## AlN (Fm-3m), +0.5% biaxial strain in the (001) plane
LC-ωPBE results
theoretical energy band gap: 11.52 eV
observed: unstrained AlN (hexagonal): band gap 6.2 eV (300 K, direct)

## BaSrLaNbO6 (Cm)
DFT-HSE06 results
theoretical energy band gap: 4.79 eV

## Al2IBr (C2/m)
HISS+SOC results
theoretical energy band gap: 1.35 eV

## ScSbNi2O6 (R3), (11-20) biaxial strain, ε∥ = -1.5%, ε⊥ = 0
DFT-HSE06 results
remark: not the ground state
theoretical energy band gap: 4.33 eV

## fluorite-type iron disilicide, (001) biaxial strain, ε∥ = +3.6%, ε⊥ = 0
WC results
theoretical energy band gap: 0.00 eV
observed: unstrained FeSi2 (orthorhombic β, Cmce): band gap 0.85 eV (298 K, direct)

## Mg3GaN3 (P4/mmm)
DFT-HSE06 results
theoretical energy band gap: 0.00 eV

## RuIr2CuAl4 (P4mm)
DFT-HSE06 results
theoretical energy band gap: 0.00 eV

## CrB-type scandium monosilicide (Cmcm), pressure: 2.5 GPa
DFT (LDA) results
theoretical energy band gap: 0.00 eV
observed: ScSi (Cmcm) at ambient pressure: band gap 0 eV (metallic, no gap)

## BaVZnF6 (P312)
DFT-r2SCAN results
theoretical energy band gap: 1.24 eV

## Hf3Zr5Al4 (Cm)
AM05 results
theoretical energy band gap: 0.00 eV

## Zr2Ni2Sn (Cmmm)
r2SCAN-L results
theoretical energy band gap: 0.00 eV

## SrSi (strontium monosilicide) (Pnma)
DFT-PBEsol results
theoretical energy band gap: 0.00 eV

## Ba2MgCdZn2Se6 (C2/m)
DFT-HSE06 results
theoretical energy band gap: 2.87 eV

## Al3PAs2 (I-4m2)
DFT-PBEsol results
theoretical energy band gap: 1.33 eV

## Sc3Co2Pd (P4/mmm)
PBEsol+DMFT results
theoretical energy band gap: 0.00 eV

## WMo2STe3Se2 (Cm), +1.5% biaxial strain in the (001) plane
DFT-HSE06 results
theoretical energy band gap: 1.16 eV

## TaZnGaMg (I-4m2), on the lattice of TaZnGaAl
HISS results
theoretical energy band gap: 0.00 eV

## La2PtSi2Ge (Pmm2)
DFT-HSE06 results
theoretical energy band gap: 0.00 eV

## SiP (silicon phosphide) (R-3m), -2% isotropic strain within the (0001) plane
HSE06+D3(BJ) results
theoretical energy band gap: 1.09 eV
observed: unstrained SiP (Cmc21): band gap 1.71 eV

## K2AgRhF6 (Fm-3m)
DFT-HSE06 results
theoretical energy band gap: 3.71 eV

## ZnAlAsS (R3m), -2.4% isotropic strain within the (0001) plane
LC-ωPBE results
theoretical energy band gap: 6.96 eV

## ScCoAl2 (P4/mmm)
DFT (LDA) results
theoretical energy band gap: 0.00 eV

## Mn2CoZn (P4mm), +1.5% biaxial strain in the (100) plane
DFT (LDA) results
theoretical energy band gap: 0.00 eV

## LiCrO2 (lithium chromium oxide) (Cmcm)
PBEsol+U results
theoretical energy band gap: 3.36 eV

## Cu2SbNS8 (C2)
DD-r2SCANH results
theoretical energy band gap: 1.60 eV

## TiIrGe (P-6m2)
OFR2 results
theoretical energy band gap: 0.00 eV
observed: TiIrGe (Pnma): band gap 0 eV (a metal, no gap)

## CsSbO2 (C2/c), on the lattice of RbSbO2
DFT-r2SCAN results
theoretical energy band gap: 2.69 eV

## ZrAuAl (P63/mmc)
DFT-HSE06 results
theoretical energy band gap: 0.00 eV

## La2AgZn3 (P-6m2)
DFT-HSE06 results
theoretical energy band gap: 0.00 eV

## Mn3Co4Ge (I4/mmm), +0.8% isotropic strain within the (100) plane
DFT-HSE06 results
theoretical energy band gap: 0.00 eV

## Al4PAs2Sb (P-4m2)
TPSS results
theoretical energy band gap: 1.12 eV

## ScAlN2 (P4/mmm), pressure: 2 GPa
DFT-r2SCAN results
theoretical energy band gap: 1.12 eV